Mg3Si2GeP6 in C2
functional: SevenNet-l3i5 (machine-learned potential)
mean atomic volume: 21.7 A^3/atom

RbKHgSb in P-6m2
functional: DFT (PBEsol)
mean atomic volume: 37.2 A^3/atom

TiNbAlC in P63mc
functional: DFT (r2SCAN)
ρ_calc: 5.272 g cm⁻³
mean nearest-neighbour distance: 2.317 Å

Li3AuI4 in Amm2
functional: rev-vdW-DF2
theoretical band-gap energy: 1.56 eV

full-Heusler TiFe2Ge
functional: DFT (r2SCAN)
Poisson's ratio (Hill): 0.239
polycrystalline longitudinal elastic wave velocity v_l: 7.280 km/s
transverse wave speed c_T in a polycrystalline solid: 4.265 km/s
Debye temperature from elastic constants: 618.2 K

ScHfNO2 in I212121, -1% biaxial strain in the (001) plane
functional: mBEEF
electron band mass: 0.64 m0

Ti6Nb3FeRu2 in Cmmm
functional: HSE12s
theoretical band-gap energy: 0.00 eV

C2H2N6O4 in P21/c
functional: DD-PBE0
theoretical direct gap E_g,dir: 6.910 eV

Cd4SnSe5 in I4/mmm
functional: DFT (r2SCAN)
mean atomic volume: 23.8 A^3/atom

Ag4SeF2 in P2/m
functional: M06-SX
theoretical band-gap energy: 0.00 eV

VZnHgGa in I4/mmm
functional: HISS
density of states within about 0.4 eV of the Fermi energy: 0.238 states/eV per atom

C2H6ISb in Pbca
functional: r2SCAN+D3(BJ)-ATM
theoretical band-gap energy: 2.79 eV

Ag2CdSiSe3Te in Cm, at 0.5 GPa
functional: r2SCAN-L
electron band mass: 0.11 m0

BaIn4As2 in C2/m
functional: PET-OMAD-S (machine-learned potential)
mean atomic volume: 27.3 A^3/atom

Au2In2Te3S in C2
functional: DFT (PBEsol)
ΔE_f: -0.19 eV/atom

Sc2GeO5 in C2/c, -2% uniaxial strain along [010]
functional: rigid-ion Morse (force field)
mean atomic volume: 12.6 A^3/atom
experiment: unstrained Sc2GeO5 (C2/c): volume 12.69 Å³/atom (diffraction)